Relaxed structures from a DFT study of interstitial N in ZnS (F-43m)

They can include metastable forms and reference structures, such as a clean host or a free molecule. Learned potentials proposed many of the starting structures, and made any amorphous part.

A periodic cell (NS27Zn27, charge -1), relaxed in r2SCAN with forces of up to 0.50 eV/Å left:
55
Lattice="-8.0852 0 8.0852 0 8.0852 8.0852 -8.0852 8.0852 0" pbc="T T T"
Zn -8.113 5.416 2.716
Zn -10.77 8.104 2.714
S -4.014 3.996 3.95
S -6.703 6.685 4.018
S -9.393 9.409 4.07
Zn -5.355 5.31 5.326
Zn -2.711 2.689 5.367
Zn -8.018 8.026 5.365
Zn -10.77 5.461 5.48
Zn -5.417 10.773 5.545
S -3.882 6.569 6.617
S -6.735 3.992 6.674
S -6.503 9.096 6.744
S -12.162 9.432 6.698
S -9.475 12.173 6.669
S -9.401 6.796 6.799
Zn -5.088 7.826 8.049
Zn -10.746 2.696 8.07
Zn -5.394 2.697 8.079
Zn -8.046 5.365 8.05
Zn -13.515 5.465 8.099
Zn -10.789 8.173 8.116
N -7.47 9.404 8.054
Zn -10.763 13.419 8.132
Zn -8.439 10.985 8.265
S -9.398 4.034 9.425
S -6.58 6.596 9.361
S -12.12 6.746 9.43
S -14.822 9.423 9.437
S -4.002 9.398 9.391
S -6.784 12.231 9.436
S -9.442 14.834 9.43
S -12.16 12.115 9.47
S -9.735 9.517 9.636
Zn -7.612 8.592 9.84
Zn -5.417 10.808 10.675
Zn -10.722 5.442 10.797
Zn -13.458 8.082 10.778
Zn -16.15 10.791 10.8
Zn -13.47 13.437 10.87
Zn -10.955 10.831 10.99
S -9.34 6.802 11.989
S -6.772 9.425 11.959
S -14.818 12.096 12.21
S -9.477 12.179 12.18
S -12.115 14.831 12.153
S -12.22 9.393 12.262
Zn -8.149 5.478 13.402
Zn -10.679 8.011 13.373
Zn -5.45 8.142 13.383
Zn -8.082 10.743 13.374
S -9.428 9.426 14.777
S -14.836 14.856 14.779
S -12.128 12.169 14.883
Zn -8.09 8.1 16.147

A periodic cell (NS27Zn27, atomic moments summing to 0.7 μB), relaxed in r2SCAN with forces of up to 0.21 eV/Å left:
55
Lattice="-8.0852 0 8.0852 0 8.0852 8.0852 -8.0852 8.0852 0" pbc="T T T"
Zn -2.708 2.7 0.011
Zn -5.381 2.7 2.701
Zn -8.102 5.43 2.728
Zn -10.786 8.095 2.722
Zn -8.086 10.79 2.723
S -4.038 4.042 4.057
S -6.733 6.738 4.061
S -9.432 9.429 4.072
Zn -5.393 5.395 5.404
Zn -13.474 8.107 5.416
Zn -8.094 8.071 5.403
Zn -10.774 10.792 5.407
Zn -5.488 10.806 5.5
S -6.729 4.008 6.731
S -9.423 6.637 6.69
S -4.042 6.738 6.745
S -9.45 12.171 6.745
S -12.1 9.425 6.775
S -6.786 9.413 6.79
Zn -10.808 7.951 8.007
Zn -8.084 0.03 8.1
Zn -13.476 5.429 8.119
Zn -8.075 5.353 8.084
Zn -2.704 5.435 8.112
Zn -5.388 8.081 8.089
Zn -13.476 10.779 8.113
Zn -8.027 10.934 8.06
S -9.066 9.168 9.113
S -9.435 4.031 9.447
S -6.662 6.638 9.421
S -4.048 9.417 9.445
S -12.15 12.16 9.434
S -12.133 6.742 9.459
S -14.823 9.437 9.463
S -6.723 12.174 9.482
S -9.433 14.847 9.451
N -10.315 9.282 10.184
Zn -10.777 5.399 10.784
Zn -7.957 7.945 10.814
Zn -13.455 8.123 10.82
Zn -13.467 13.446 10.838
Zn -10.967 10.902 10.94
S -9.447 6.761 12.129
S -6.741 9.422 12.122
S -9.435 12.129 12.14
S -14.858 12.139 12.18
S -12.139 14.825 12.156
S -12.279 9.465 12.287
Zn -8.112 5.447 13.486
Zn -10.814 8.127 13.463
Zn -8.105 10.771 13.478
Zn -10.815 13.436 13.471
S -9.449 9.432 14.835
S -14.825 14.84 14.844
S -12.158 12.135 14.866

A periodic cell (NS27Zn27, atomic moments summing to 0.7 μB), relaxed in r2SCAN:
55
Lattice="-8.0852 0 8.0852 0 8.0852 8.0852 -8.0852 8.0852 0" pbc="T T T"
Zn -5.457 7.887 2.549
Zn -5.362 2.716 2.713
Zn -10.747 8.104 2.719
S -4.01 4.045 4.058
S -6.76 6.665 4.056
S -9.392 9.444 4.059
Zn -8.08 2.703 5.4
Zn -5.387 5.367 5.416
Zn -10.691 5.489 5.438
Zn -13.449 8.105 5.415
Zn -7.964 8.173 5.398
Zn -10.744 10.804 5.41
Zn -2.588 7.873 5.514
S -6.654 9.565 6.726
S -6.734 4.02 6.765
S -4.038 6.641 6.83
S -9.331 6.827 6.763
S -12.103 9.451 6.753
S -9.397 12.128 6.766
Zn -8.075 0.027 8.091
Zn -10.744 2.708 8.119
Zn -13.46 5.416 8.117
Zn -8.047 5.425 8.103
Zn -10.723 8.146 8.093
Zn -5.362 8.159 8.053
Zn -13.448 10.799 8.107
Zn -8.06 10.776 8.125
Zn -10.734 13.449 8.142
S -9.371 4.037 9.445
S -12.04 6.71 9.394
S -6.72 6.812 9.418
S -12.143 12.169 9.44
S -9.404 14.833 9.444
S -14.786 9.419 9.454
S -4.004 9.442 9.453
S -9.454 9.485 9.51
S -6.709 12.138 9.453
Zn -10.737 5.381 10.791
Zn -5.379 5.48 10.768
Zn -8.063 8.135 10.796
Zn -16.127 10.79 10.814
Zn -10.775 10.924 10.826
Zn -8.087 13.466 10.779
S -9.366 6.709 12.12
S -14.829 12.217 12.102
S -6.707 9.447 12.155
N -12.055 10.349 12.18
S -9.383 12.185 12.18
S -12.092 14.841 12.155
S -12.477 8.774 12.462
Zn -13.374 11.112 13.484
Zn -16.143 13.492 13.511
S -9.445 9.412 14.814
S -12.015 12.246 14.919
S -14.799 14.835 14.85

A periodic cell (NS27Zn27, charge +2, net moment 1 μB), relaxed in HSE06 with forces of up to 0.21 eV/Å left:
55
Lattice="-8.0852 0 8.0852 0 8.0852 8.0852 -8.0852 8.0852 0" pbc="T T T"
Zn -2.656 5.335 2.684
S -4.051 3.963 3.957
S -9.504 9.427 3.978
N -6.698 6.146 4.08
S -6.447 7.599 4.326
Zn -2.745 2.7 5.377
Zn -2.688 7.978 5.371
Zn -8.093 13.429 5.37
Zn -5.31 5.11 5.459
Zn -8.59 8.448 5.767
S -6.811 3.961 6.72
S -9.471 6.637 6.736
S -4.065 6.635 6.697
S -12.125 9.387 6.724
S -6.748 9.379 6.736
S -9.44 12.076 6.722
Zn -5.389 2.695 8.023
Zn -5.416 13.412 8.017
Zn -8.1 16.077 8.041
Zn -8.082 5.339 8.11
Zn -10.789 8.025 8.064
Zn -5.394 7.973 8.077
Zn -2.707 10.7 8.062
Zn -8.121 10.794 8.125
Zn -10.756 13.434 8.097
S -9.454 3.975 9.395
S -12.114 6.638 9.385
S -6.751 6.677 9.426
S -4.045 9.327 9.385
S -14.873 9.427 9.361
S -9.44 9.372 9.411
S -12.131 12.072 9.411
S -6.697 12.062 9.426
S -9.372 14.748 9.476
Zn -13.075 8.451 10.27
Zn -5.388 10.651 10.737
Zn -10.721 10.799 10.731
Zn -10.813 16.073 10.748
Zn -8.091 2.704 10.766
Zn -8.085 8.036 10.768
Zn -8.084 13.313 10.773
Zn -13.477 13.431 10.76
S -9.428 6.676 12.1
S -12.104 9.391 12.101
S -6.739 9.363 12.11
S -14.829 12.084 12.104
S -12.147 14.767 12.115
S -9.423 12.059 12.161
Zn -13.493 10.779 13.439
Zn -10.838 13.411 13.436
Zn -8.111 10.646 13.465
Zn -13.482 16.124 13.46
S -9.467 9.329 14.812
S -12.135 12.046 14.804
S -14.827 14.761 14.792

A periodic cell (NS27Zn27, charge +1, net moment 2 μB), relaxed in HSE06 with forces of up to 0.40 eV/Å left:
55
Lattice="-8.0852 0 8.0852 0 8.0852 8.0852 -8.0852 8.0852 0" pbc="T T T"
Zn -5.647 7.851 2.439
Zn -2.689 0.039 2.691
Zn -5.392 2.735 2.694
Zn -2.695 5.391 2.696
S -4.039 4.064 4.043
S -9.434 9.469 4.04
S -6.779 6.71 4.066
Zn -5.392 0.045 5.392
Zn -8.061 2.74 5.381
Zn -2.69 2.733 5.393
Zn -5.393 5.377 5.395
Zn -10.753 5.515 5.406
Zn -8.068 8.169 5.386
Zn -2.446 7.851 5.647
S -12.13 9.473 6.735
S -6.668 9.521 6.673
S -9.422 12.144 6.747
S -6.758 4.079 6.759
S -4.065 6.708 6.786
S -9.411 6.84 6.757
Zn -8.087 0.037 8.083
Zn -10.785 2.738 8.117
Zn -5.382 2.741 8.059
Zn -8.085 5.471 8.086
Zn -10.78 8.174 8.094
Zn -5.385 8.169 8.073
Zn -8.079 10.785 8.079
Zn -10.756 13.482 8.104
S -9.415 4.086 9.419
S -12.102 6.729 9.394
S -6.756 6.841 9.417
S -14.836 9.489 9.416
S -4.037 9.47 9.441
S -6.744 12.143 9.423
S -12.177 12.209 9.408
S -9.425 14.85 9.429
S -9.489 9.524 9.49
Zn -8.112 2.738 10.786
Zn -5.406 5.514 10.753
Zn -8.097 8.174 10.782
Zn -10.749 11.042 10.754
Zn -8.099 13.483 10.759
S -9.394 6.728 12.108
S -6.733 9.472 12.132
N -12.1 10.325 12.125
S -14.848 12.22 12.069
S -12.126 14.881 12.128
S -12.244 8.771 12.239
S -9.404 12.213 12.179
Zn -13.5 11.077 13.508
Zn -16.156 13.492 13.496
S -9.42 9.489 14.836
S -14.825 14.857 14.828
S -12.063 12.224 14.856
Zn -13.494 13.494 16.159

A periodic cell (NS27Zn27, net moment 1 μB), relaxed in HSE06:
55
Lattice="-8.0852 0 8.0852 0 8.0852 8.0852 -8.0852 8.0852 0" pbc="T T T"
Zn -8.082 8.075 0.006
Zn -2.477 0.208 2.623
Zn -5.4 2.689 2.727
Zn -0.022 2.68 2.687
Zn -8.06 5.365 2.711
Zn -2.72 5.379 2.725
Zn -5.413 8.073 2.726
S -4.065 4.029 4.08
S -6.75 6.72 4.083
S -9.384 9.495 4.14
Zn -8.054 2.635 5.43
Zn -5.408 5.38 5.435
Zn -8.069 8.083 5.44
Zn -2.72 8.065 5.427
Zn -5.409 10.751 5.426
Zn -10.572 5.263 5.486
Zn -10.835 10.776 5.453
Zn -8.184 13.433 5.47
S -12.194 9.346 6.704
S -6.743 4.008 6.771
S -9.416 6.741 6.8
S -4.058 6.714 6.791
S -6.736 9.418 6.809
S -9.525 12.105 6.839
Zn -8.092 5.358 8.111
Zn -10.835 8.076 8.101
Zn -5.39 8.061 8.138
Zn -13.468 10.742 8.105
Zn -8.126 10.764 8.125
Zn -2.72 10.792 8.076
Zn -5.407 13.471 8.095
Zn -10.862 13.466 8.216
S -6.807 6.745 9.438
S -6.731 12.094 9.44
S -9.381 14.803 9.434
S -9.463 4.027 9.45
S -12.156 6.713 9.46
S -14.838 9.407 9.454
S -9.508 9.428 9.453
S -4.034 9.436 9.457
S -12.257 12.124 9.521
Zn -8.156 8.091 10.791
Zn -10.847 10.8 10.806
Zn -5.683 5.35 10.892
S -11.448 14.528 11.736
S -6.771 9.414 12.112
S -9.352 12.021 12.129
S -9.463 6.713 12.163
S -12.151 9.408 12.166
S -14.956 12.021 12.235
N -13.011 14.705 12.234
Zn -5.514 8.013 13.462
S -9.451 9.412 14.849
S -12.129 12.143 14.803
S -14.893 14.771 14.867

A periodic cell (NS27Zn27, charge -1), relaxed in HSE06 with forces of up to 0.20 eV/Å left:
55
Lattice="-8.0852 0 8.0852 0 8.0852 8.0852 -8.0852 8.0852 0" pbc="T T T"
Zn -2.583 0.135 2.634
Zn -0.048 2.655 2.68
Zn -2.715 5.389 2.715
Zn -5.412 8.076 2.716
S -4.058 4.029 4.071
S -6.745 6.723 4.08
S -9.422 9.472 4.107
Zn -8.03 2.62 5.423
Zn -10.549 5.33 5.402
Zn -5.408 5.376 5.433
Zn -8.096 8.086 5.426
Zn -2.708 8.072 5.419
Zn -10.834 10.759 5.449
Zn -5.4 10.802 5.407
Zn -8.167 13.432 5.475
S -12.203 9.357 6.72
S -6.731 3.997 6.779
S -9.4 6.743 6.824
S -4.054 6.715 6.778
S -6.733 9.423 6.773
S -9.533 12.102 6.829
Zn -8.078 5.355 8.115
Zn -10.825 8.088 8.096
Zn -5.389 8.079 8.118
Zn -13.439 10.76 8.136
Zn -8.115 10.765 8.106
Zn -8.109 16.139 8.117
Zn -10.877 13.451 8.235
S -9.468 4.027 9.44
S -12.157 6.712 9.442
S -6.794 6.755 9.417
S -14.842 9.405 9.445
S -4.04 9.462 9.427
S -6.719 12.099 9.418
S -9.395 14.782 9.445
S -9.488 9.431 9.45
S -12.268 12.146 9.552
Zn -8.117 8.105 10.79
Zn -10.843 10.816 10.795
Zn -5.408 10.774 10.802
Zn -8.063 13.437 10.791
Zn -5.732 5.492 11.032
S -11.475 14.522 11.773
S -6.738 9.41 12.125
S -9.318 11.984 12.116
S -9.448 6.718 12.154
S -12.154 9.41 12.165
S -14.998 11.998 12.218
N -13.022 14.565 12.456
Zn -13.551 16.05 13.464
S -9.438 9.411 14.849
S -12.092 12.167 14.768
S -14.926 14.781 14.89
Zn -10.813 10.809 16.129
Zn -13.483 13.474 16.121

A periodic cell (NS27Zn27, charge -2, net moment 1 μB), relaxed in HSE06 with forces of up to 0.16 eV/Å left:
55
Lattice="-8.0852 0 8.0852 0 8.0852 8.0852 -8.0852 8.0852 0" pbc="T T T"
Zn -2.71 2.718 0.024
Zn -5.433 5.406 0.043
Zn -2.68 0.108 2.682
Zn -0.031 2.713 2.71
Zn -8.066 5.408 2.678
Zn -2.702 5.398 2.703
Zn -5.429 8.024 2.685
S -4.057 4.043 4.06
S -6.767 6.732 4.068
S -9.413 9.446 4.075
Zn -5.431 0.107 5.435
Zn -8.083 2.713 5.405
Zn -5.41 5.401 5.413
Zn -0.049 5.404 5.436
Zn -2.685 8.025 5.429
Zn -10.783 10.786 5.413
Zn -8.102 8.085 5.474
S -9.499 6.683 6.7
S -6.709 9.459 6.714
S -6.755 4.049 6.763
S -4.063 6.732 6.774
S -12.124 9.451 6.785
S -9.435 12.115 6.771
Zn -8.099 0.03 8.099
Zn -5.401 2.712 8.09
Zn -2.681 5.404 8.076
Zn -8.094 5.468 8.099
Zn -10.728 8.087 8.097
Zn -5.472 8.083 8.107
Zn -8.099 10.705 8.102
S -12.102 12.127 9.293
S -9.435 4.054 9.437
S -12.131 6.73 9.43
S -4.068 9.449 9.413
S -6.762 12.117 9.434
S -9.439 14.852 9.442
S -6.693 6.678 9.51
S -14.833 9.44 9.454
S -9.486 9.459 9.492
Zn -8.092 8.086 10.731
Zn -5.41 10.785 10.783
Zn -11.014 10.942 11.027
Zn -13.279 13.366 11.015
S -9.428 6.731 12.132
S -12.143 9.183 12.143
S -6.779 9.451 12.129
S -9.273 12.131 12.104
N -12.139 12.216 12.146
S -12.138 15.146 12.145
S -15.009 12.128 12.183
Zn -13.269 10.944 13.262
Zn -11 13.37 13.274
S -9.452 9.441 14.834
S -14.843 14.849 14.842
S -12.18 12.133 14.996

A periodic cell (NS27Zn27, charge -3), relaxed in HSE06 with forces of up to 0.10 eV/Å left:
55
Lattice="-8.0852 0 8.0852 0 8.0852 8.0852 -8.0852 8.0852 0" pbc="T T T"
Zn -0.016 0.028 0.013
Zn -2.707 2.701 0.058
Zn -5.428 5.42 0.074
Zn -2.692 0.071 2.698
Zn -0.059 2.701 2.708
Zn -8.042 5.418 2.689
Zn -5.41 8.055 2.699
S -4.053 4.043 4.058
S -6.758 6.758 4.069
S -9.424 9.426 4.077
Zn -5.419 0.075 5.417
Zn -8.054 2.707 5.404
Zn -5.412 5.411 5.413
Zn -0.07 5.419 5.425
Zn -2.703 8.058 5.412
Zn -10.782 10.778 5.418
Zn -8.106 8.082 5.494
S -9.514 6.668 6.691
S -6.709 9.473 6.709
S -6.76 4.061 6.769
S -4.067 6.754 6.765
S -12.123 9.423 6.773
S -9.428 12.112 6.767
Zn -2.684 5.416 8.045
Zn -5.404 2.7 8.059
Zn -8.095 5.488 8.103
Zn -10.702 8.09 8.098
Zn -5.492 8.085 8.108
Zn -8.101 10.695 8.103
S -12.12 12.14 9.189
S -9.435 4.061 9.435
S -12.125 6.758 9.435
S -14.838 9.441 9.447
S -4.071 9.424 9.432
S -6.768 12.111 9.434
S -9.437 14.842 9.442
S -6.676 6.663 9.52
S -9.49 9.476 9.501
Zn -8.09 8.083 10.704
Zn -10.782 5.414 10.784
Zn -5.415 10.779 10.783
Zn -11.035 11.053 11.033
Zn -13.25 13.267 11.039
S -9.436 6.76 12.13
S -12.141 9.199 12.138
S -6.771 9.427 12.123
S -9.188 12.14 12.119
N -12.141 12.156 12.15
S -12.139 15.11 12.146
S -15.095 12.135 12.166
Zn -13.251 11.047 13.256
Zn -11.033 13.272 13.256
S -9.444 9.446 14.834
S -14.844 14.845 14.847
S -12.161 12.144 15.102

A periodic cell (NS27Zn27, charge +3), relaxed in HSE06 with forces of up to 0.16 eV/Å left:
55
Lattice="-8.0852 0 8.0852 0 8.0852 8.0852 -8.0852 8.0852 0" pbc="T T T"
Zn -2.823 2.906 0.233
Zn -5.371 2.678 2.713
Zn -0.234 2.918 2.837
Zn -2.767 5.502 2.755
Zn -5.322 7.947 2.764
S -4.041 4.046 4.042
S -6.797 6.747 4.01
S -9.444 9.419 4.011
Zn -7.851 2.905 5.259
Zn -5.33 5.499 5.319
Zn -2.822 7.912 5.264
Zn -8.111 13.328 5.315
Zn -2.716 2.679 5.373
Zn -10.772 5.409 5.397
Zn -8.1 8.113 5.399
Zn -5.411 10.72 5.412
S -6.705 4.21 6.704
S -9.451 6.765 6.718
S -12.161 9.418 6.729
S -6.741 9.405 6.74
S -9.44 12.068 6.731
S -4.018 6.743 6.792
Zn -5.251 2.918 7.851
N -8.054 0.954 8.115
Zn -8.085 5.523 8.087
Zn -10.77 8.112 8.07
Zn -5.401 8.115 8.097
Zn -8.087 10.741 8.083
Zn -10.857 13.328 8.062
Zn -5.31 13.32 8.105
Zn -8.075 15.146 8.094
S -15.101 9.736 9.155
S -12.162 6.749 9.373
S -9.43 9.406 9.429
S -4.007 9.413 9.446
S -6.731 12.064 9.439
S -9.466 4.21 9.468
S -6.716 6.769 9.454
S -12.171 12.052 9.48
S -9.569 14.554 9.571
Zn -5.398 5.412 10.773
Zn -8.074 8.113 10.768
Zn -10.759 10.72 10.759
Zn -10.796 16.149 10.8
Zn -8.064 13.321 10.859
S -12.142 9.395 12.114
S -14.775 12.053 12.086
S -12.126 14.794 12.128
S -9.379 6.742 12.154
S -6.724 9.412 12.16
S -9.477 12.044 12.179
Zn -13.456 16.149 13.458
S -14.683 14.553 14.685
S -12.074 12.043 14.777
S -9.101 9.712 15.155

A periodic cell (NS27Zn27, charge +3), relaxed in DD-RSH-CAM with forces of up to 0.12 eV/Å left:
55
Lattice="-8.0852 0 8.0852 0 8.0852 8.0852 -8.0852 8.0852 0" pbc="T T T"
Zn -2.821 2.905 0.239
Zn -5.365 2.68 2.718
Zn -5.359 7.983 2.727
Zn -0.241 2.917 2.837
S -4.045 4.072 4.042
S -6.798 6.747 3.99
S -9.439 9.416 4.023
Zn -7.845 2.905 5.261
Zn -5.334 5.52 5.323
Zn -2.785 7.946 5.3
Zn -8.096 13.323 5.308
Zn -2.721 2.684 5.366
Zn -10.773 5.407 5.396
Zn -8.087 8.104 5.398
Zn -5.41 10.713 5.408
S -6.708 4.22 6.709
S -9.458 6.772 6.713
S -12.15 9.415 6.731
S -6.747 9.413 6.747
S -9.446 12.078 6.726
S -4.001 6.743 6.795
Zn -5.25 2.917 7.845
N -8.053 0.927 8.117
Zn -8.085 5.534 8.085
Zn -10.773 8.104 8.082
Zn -5.401 8.106 8.087
Zn -8.086 10.758 8.085
Zn -10.863 13.323 8.077
Zn -5.302 13.314 8.089
Zn -8.074 15.105 8.095
S -15.108 9.704 9.147
S -12.18 6.747 9.372
S -9.424 9.412 9.423
S -4.017 9.411 9.439
S -6.723 12.076 9.445
S -9.461 4.222 9.463
S -6.712 6.771 9.459
S -12.182 12.042 9.486
S -9.58 14.56 9.582
Zn -5.396 5.411 10.776
Zn -10.848 5.52 10.837
Zn -8.083 8.105 10.769
Zn -10.762 10.713 10.76
Zn -10.8 16.159 10.803
Zn -8.079 13.315 10.867
S -12.142 9.392 12.114
S -14.77 12.042 12.075
S -12.124 14.799 12.13
S -9.376 6.743 12.169
S -6.729 9.411 12.15
S -9.485 12.031 12.189
Zn -13.452 16.158 13.454
S -14.673 14.559 14.674
S -12.064 12.03 14.77
S -9.092 9.674 15.165

A periodic cell (NS27Zn27, charge +2, net moment 1 μB), relaxed in DD-RSH-CAM with forces of up to 0.29 eV/Å left:
55
Lattice="-8.0852 0 8.0852 0 8.0852 8.0852 -8.0852 8.0852 0" pbc="T T T"
Zn -2.653 5.332 2.687
S -4.06 3.969 3.953
S -9.511 9.431 3.97
N -6.69 6.188 4.092
S -6.42 7.619 4.355
Zn -2.753 2.703 5.369
Zn -2.689 7.977 5.369
Zn -8.095 13.426 5.373
Zn -5.309 5.12 5.461
Zn -8.618 8.457 5.773
S -6.814 3.965 6.713
S -9.468 6.626 6.731
S -4.06 6.633 6.702
S -12.119 9.385 6.731
S -6.751 9.37 6.725
S -9.442 12.068 6.722
Zn -5.398 2.696 8.017
Zn -5.419 13.407 8.015
Zn -8.101 16.075 8.04
Zn -8.08 5.336 8.112
Zn -10.788 8.003 8.065
Zn -5.396 7.97 8.075
Zn -2.706 10.698 8.063
Zn -8.115 10.791 8.126
Zn -10.75 13.428 8.102
S -9.453 3.973 9.395
S -12.119 6.627 9.388
S -6.75 6.678 9.428
S -4.049 9.327 9.381
S -14.878 9.427 9.358
S -9.445 9.369 9.405
S -12.13 12.065 9.409
S -6.699 12.065 9.43
S -9.369 14.748 9.48
Zn -13.064 8.461 10.248
Zn -5.39 10.648 10.736
Zn -10.717 10.797 10.736
Zn -10.816 16.071 10.745
Zn -8.089 2.701 10.767
Zn -8.086 8.038 10.767
Zn -8.073 13.328 10.784
Zn -13.475 13.427 10.757
S -9.426 6.678 12.1
S -12.109 9.387 12.1
S -6.738 9.361 12.111
S -14.83 12.087 12.104
S -12.149 14.768 12.114
S -9.418 12.064 12.16
Zn -13.494 10.779 13.437
Zn -10.841 13.405 13.433
Zn -8.112 10.643 13.464
Zn -13.478 16.125 13.464
S -9.468 9.328 14.81
S -12.136 12.042 14.804
S -14.827 14.762 14.79

A periodic cell (NS27Zn27, charge +1, net moment 2 μB), relaxed in DD-RSH-CAM:
55
Lattice="-8.0852 0 8.0852 0 8.0852 8.0852 -8.0852 8.0852 0" pbc="T T T"
Zn -5.658 7.85 2.433
Zn -2.693 0.04 2.696
Zn -5.387 2.724 2.695
Zn -2.7 5.395 2.702
S -4.042 4.062 4.044
S -9.428 9.47 4.036
S -6.783 6.708 4.063
Zn -5.387 0.04 5.388
Zn -8.061 2.742 5.386
Zn -2.692 2.725 5.388
Zn -5.388 5.383 5.392
Zn -10.747 5.513 5.413
Zn -8.064 8.164 5.383
Zn -2.441 7.849 5.655
S -12.136 9.474 6.737
S -6.673 9.523 6.678
S -9.421 12.139 6.739
S -6.75 4.086 6.752
S -4.062 6.707 6.793
S -9.404 6.844 6.761
Zn -8.087 0.045 8.082
Zn -10.784 2.743 8.115
Zn -5.384 2.741 8.06
Zn -8.085 5.46 8.086
Zn -10.784 8.167 8.093
Zn -5.382 8.164 8.07
Zn -8.08 10.783 8.084
Zn -10.751 13.476 8.107
S -9.423 4.093 9.426
S -12.102 6.733 9.396
S -6.76 6.842 9.407
S -14.84 9.497 9.418
S -4.031 9.471 9.432
S -6.735 12.14 9.425
S -12.179 12.21 9.41
S -9.428 14.863 9.43
S -9.486 9.515 9.489
Zn -5.41 5.512 10.749
Zn -10.734 11.036 10.739
Zn -8.112 2.742 10.786
Zn -8.092 8.167 10.786
Zn -8.103 13.479 10.753
S -9.393 6.732 12.105
S -6.736 9.475 12.14
N -12.104 10.324 12.127
S -14.848 12.221 12.069
S -12.125 14.869 12.128
S -12.24 8.786 12.235
S -9.406 12.214 12.18
Zn -13.517 11.07 13.525
Zn -16.156 13.493 13.493
S -9.424 9.496 14.836
S -14.824 14.865 14.825
S -12.065 12.225 14.854
Zn -13.492 13.495 16.159

A periodic cell (NS27Zn27, net moment 1 μB), relaxed in DD-RSH-CAM:
55
Lattice="-8.0852 0 8.0852 0 8.0852 8.0852 -8.0852 8.0852 0" pbc="T T T"
Zn -8.084 8.076 0.007
Zn -2.484 0.207 2.621
Zn -5.399 2.69 2.726
Zn -0.022 2.679 2.686
Zn -8.058 5.363 2.713
Zn -2.719 5.379 2.726
Zn -5.413 8.071 2.728
S -4.065 4.031 4.079
S -6.751 6.721 4.085
S -9.386 9.497 4.143
Zn -8.05 2.63 5.431
Zn -5.406 5.382 5.436
Zn -8.07 8.082 5.442
Zn -2.717 8.062 5.427
Zn -5.407 10.749 5.428
Zn -10.576 5.274 5.476
Zn -10.832 10.779 5.454
Zn -8.185 13.43 5.472
S -12.186 9.344 6.702
S -6.741 4.009 6.77
S -9.414 6.742 6.803
S -4.055 6.714 6.792
S -6.735 9.419 6.81
S -9.53 12.109 6.846
Zn -8.089 5.357 8.112
Zn -10.831 8.072 8.105
Zn -5.388 8.06 8.138
Zn -13.466 10.734 8.098
Zn -8.126 10.762 8.124
Zn -2.724 10.797 8.072
Zn -5.406 13.468 8.096
Zn -10.864 13.469 8.226
S -9.464 4.029 9.45
S -6.803 6.746 9.438
S -6.731 12.094 9.438
S -9.379 14.805 9.439
S -12.156 6.713 9.461
S -14.836 9.407 9.455
S -9.51 9.431 9.455
S -4.037 9.443 9.452
S -12.262 12.117 9.517
Zn -8.155 8.09 10.789
Zn -10.847 10.802 10.81
Zn -5.673 5.34 10.88
S -11.471 14.518 11.725
S -6.764 9.411 12.111
S -9.348 12.021 12.129
S -9.458 6.713 12.162
S -12.15 9.408 12.168
S -14.954 12.022 12.237
N -13.027 14.706 12.232
Zn -5.512 8.015 13.474
S -9.454 9.414 14.849
S -12.131 12.152 14.796
S -14.893 14.769 14.869

A periodic cell (NS27Zn27, charge -1), relaxed in DD-RSH-CAM with forces of up to 0.11 eV/Å left:
55
Lattice="-8.0852 0 8.0852 0 8.0852 8.0852 -8.0852 8.0852 0" pbc="T T T"
Zn -2.584 0.148 2.627
Zn -5.407 2.694 2.713
Zn -0.052 2.653 2.679
Zn -2.712 5.387 2.714
Zn -5.417 8.074 2.726
S -4.062 4.038 4.07
S -6.755 6.713 4.077
S -9.424 9.473 4.115
Zn -8.018 2.602 5.434
Zn -10.563 5.329 5.395
Zn -5.404 5.383 5.437
Zn -8.092 8.086 5.425
Zn -2.706 8.068 5.419
Zn -10.832 10.766 5.447
Zn -5.402 10.795 5.403
Zn -8.171 13.427 5.474
S -12.192 9.354 6.712
S -6.733 4.006 6.775
S -9.4 6.743 6.814
S -4.042 6.714 6.788
S -6.738 9.432 6.78
S -9.544 12.11 6.843
Zn -8.075 5.361 8.117
Zn -10.824 8.078 8.097
Zn -5.392 8.074 8.117
Zn -13.448 10.747 8.121
Zn -8.122 10.768 8.115
Zn -8.102 16.148 8.11
Zn -10.88 13.454 8.26
S -9.464 4.028 9.436
S -6.786 6.754 9.425
S -14.842 9.407 9.45
S -4.047 9.467 9.418
S -6.717 12.11 9.415
S -9.388 14.797 9.443
S -12.161 6.717 9.453
S -9.502 9.435 9.455
S -12.294 12.141 9.555
Zn -8.116 8.106 10.789
Zn -10.841 10.831 10.803
Zn -8.073 13.433 10.79
Zn -5.694 5.464 11.02
S -11.487 14.526 11.758
S -9.447 6.722 12.148
S -6.723 9.405 12.121
S -9.304 11.978 12.133
S -12.143 9.413 12.158
S -15.004 11.995 12.22
N -13.014 14.545 12.454
Zn -13.54 16.032 13.455
S -12.099 12.167 14.76
S -9.449 9.415 14.855
S -14.926 14.776 14.886
Zn -10.819 10.815 16.129
Zn -13.477 13.476 16.121
